compound & symmetry & system & method & remark & result & experiment \\
\hline
CuGaSSe & #9 & - & PBE+D3 & doubtful: it includes the strain energy of another functional's geometry & formation energy -0.59 eV per atom & - \\
ordered Sn0.5Ge0.5S2 & #164 & - & optB86b-vdW & - & direction-averaged hole mass mh (harmonic mean) 0.638 m0 & - \\
Cu6SeS5 & #156 & +4.5% shear strain between [0001] and [1-100] & MS2 & - & DOS within ~0.4 eV of EF 0.325 states/eV per atom & - \\
Cs4TiSe4 & #215 & - & PET-OMAD-S (machine-learned potential) & - & volume 39.2 Å^3/atom & - \\
KCaCO3F & #187 & on the lattice of KSrCO3F & r²SCAN & - & static dielectric constant ε0 11.0 & - \\
tungsten trisulfide & #191 & at 4 GPa & GGA-PBE & - & DOS within ~0.4 eV of EF 0.518 states/eV per atom & - \\
CuSn3O4 & P4/mmm & - & GGA-PBE & - & formation energy -0.79 eV per atom & - \\
ScAl3O6 & #164 & -3% biaxial strain in the (0001) plane, other dimensions held & GGA-PBEsol & - & static dielectric constant ε0 13.1 & - \\
WRe2O9 & #123 & - & GGA-PBEsol & - & formation energy -1.84 eV per atom & - \\
K2Sb2Ni2O7 & #164 & - & PBE+U & - & formation energy -1.49 eV per atom & - \\
MoCrO5S & #6 & -1% biaxial strain in the (001) plane & PBE+D3(BJ) & - & first-shell S bond distance (max.) 1.998 Å; strain perpendicular to the (001) plane 0.772 % & - \\
Cs2BaPbCl6 & #123 & - & HSE06@PBE & - & computed E_gap 3.59 eV & - \\
TaNb2N3 & Cm & +1.5% uniaxial strain along [010] & PET-MAD-S 1.6 (machine-learned potential) & - & volume 11.0 Å^3/atom & - \\
Al3As2Sb & P3m1 & +1% biaxial strain in the (0001) plane & GGA-PBEsol & - & volume 25.3 Å^3/atom & - \\
CoAg & #38 & - & SCAN & - & magnetic moment 0.89 Bohr magnetons per atom & - \\
InAlO3 & #161 & - & GGA-PBEsol & - & computed E_gap 2.40 eV & - \\
ScCdInO4 & #160 & at 10 GPa & SevenNet-0 (machine-learned potential) & - & volume 13.3 Å^3/atom & - \\
Be8MnZn4 & #139 & - & GGA-PBE & - & a-axis lattice constant 7.804 Å; length of lattice vector c 4.509 Å & - \\
zinc-blende tantalum nitride & - & - & PW91 & - & electronic density of states at the Fermi level N(EF) 0.699 states/eV per atom; mean Fermi speed 3.622 10⁵ m/s & - \\
Sc5InN6 & #12 & -0.5% biaxial strain in the (100) plane & GGA-PBEsol & - & a-axis lattice constant 10.54 Å; b-axis length 3.171 Å; length of lattice vector c 8.958 Å; ρ_calc 5.193 g/cm³; average nearest-neighbor distance ⟨dNN⟩ 2.207 Å; shortest Sc–X distance (X in the first shell) 2.178 Å & - \\
Ti2Sn2S5Se3 & Pm & -1.6% uniaxial strain along [100] & rev-vdW-DF2 & - & DOS within ~0.4 eV of EF 0.298 states/eV per atom; strain energy per atom 1.780 meV atom⁻¹; σ_uniaxial (tensile > 0) -1.539 GPa & - \\
SbGaSe2Te & #8 & -1% biaxial strain in the (100) plane & PBE+D3(BJ) & - & first-shell Sb bond distance (max.) 3.036 Å; strain perpendicular to the (100) plane 1.121 % & - \\
MnHg & #221 & - & DFT-LDA & - & ρ_calc 13.26 g/cm³; average nearest-neighbor distance ⟨dNN⟩ 2.750 Å; a-axis lattice constant 3.175 Å; Hg-site bond length averaged over the 8 nearest neighbours 2.750 Å & a = 3.314 Å (CsCl type, powder, 291 K, X-ray diffraction) \\
YSc4AlN6 & P4mm & - & GGA-PBEsol & - & ρ_calc 4.602 g/cm³; average nearest-neighbor distance ⟨dNN⟩ 2.146 Å; a-axis lattice constant 3.192 Å; length of lattice vector c 13.45 Å; Al-site bond length averaged over the 5 nearest neighbours 2.186 Å & - \\
In4Te2SeS & #156 & -3% biaxial strain in the (0001) plane, other dimensions held & HSE06@PBE & - & computed Eg (direct) 0.856 eV & - \\
YSc2GaN4 & #12 & -3.6% uniaxial strain along [001] & r²SCAN & - & direction-averaged hole mass mh (harmonic mean) 0.321 m0 & - \\
BaFe2ZrO6 & P4/mmm & - & revTPSS & - & DOS within ~0.2 eV of EF 0.493 states/eV per atom; electron spin polarization in an energy window around EF -60.89 %; largest atomic spin magnetic moment 2.293 μB & - \\
NbMo & #221 & on the lattice of TaNb & GGA-PBEsol & - & DOS within ~0.2 eV of EF 0.679 states/eV per atom; mean Fermi speed 7.309 10⁵ m/s & - \\
VTaO4 & #65 & at 10 GPa & MACE-MPA-0 (machine-learned potential) & - & volume 11.0 Å^3/atom & - \\
wurtzite gallium arsenide & - & -1.6% uniaxial strain along [1-100] & SevenNet-0 (machine-learned potential) & without LO-TO splitting & highest Γ-point phonon frequency 222 cm-1 & GaAs (P63mc): highest zone-centre phonon = 267 cm⁻¹ (nanostructure, Raman scattering at room temperature) \\
ordered Si0.5Ge0.2Sn0.3 & #160 & -4.5% biaxial strain in the (0001) plane & GGA-PBE & - & DOS within ~0.2 eV of EF 0.293 states/eV per atom & - \\
B3 aluminum antimonide & - & +3% biaxial strain in the (001) plane & PET-MAD-S 1.6 (machine-learned potential) & without LO-TO splitting & highest Γ-point phonon frequency 295 cm-1 & unstrained AlSb (F-43m): highest zone-centre phonon = 319 cm⁻¹ (infrared reststrahlen reflectivity) \\